Simulation summary

| Formula | Symmetry | Case | experimental value | Functional | Result |
|---|---|---|---|---|---|
| ordered Mg0.5Zn0.5O | Pmmn, #59 | P = 12 GPa | Mg0.5Zn0.5O (alloy): band gap 4.5 eV (film) | r2SCAN | calculated band-gap energy 3.47 eV |
| beta-zinc molybdate | - | biaxially strained by -3% in the (100) plane | unstrained ZnMoO4 (wolframite, P2/c): band gap 3.22 eV | HSE06 | calculated band-gap energy 3.74 eV |
| D1a MoNi4 | - | - | - | LDA | density of states within about 0.4 eV of the Fermi energy 1.081 states/eV per atom |
| BaAu2O4 | I41/a, #88 | [001] axis strained uniaxially by -1.2% | unstrained BaAu2O4 (I41/a): volume 15.14 Å³/atom (diffraction) | r2SCAN | average volume per atom 15.3 A^3/atom |